When AuAs2 (C2/c) is calculated with r2SCAN meta-GGA, the cell volume per atom is 21.9 Å³ per atom. When La2NiGaSi2 (Imm2) is calculated with r2SCAN meta-GGA, the cell volume per atom is 21.5 Å³ per atom. When SrAs2P (C2/m) is calculated with r2SCAN meta-GGA, the cell volume per atom is 24.5 Å³ per atom. When LaMnSi2 (Cmcm) is calculated with r2SCAN meta-GGA, the cell volume per atom is 19.6 Å³ per atom. In the lab, LaMnSi2 (Cmcm) shows a volume of 18.86 Å³/atom (293 K, diffraction). When Zr3NbC4 (Pm-3m) is calculated with r2SCAN meta-GGA, the cell volume per atom is 12.6 Å³ per atom. When La2Ni4ZnGe3 (P4mm) is calculated with r2SCAN meta-GGA, the cell volume per atom is 17.4 Å³ per atom. We ran r2SCAN meta-GGA on TiTa3C4 (Pm-3m) and found that its cell volume per atom is 10.9 Å³ per atom. We ran r2SCAN meta-GGA on Ca2LaAu3 (Cmmm) and found that its cell volume per atom is 24.6 Å³ per atom.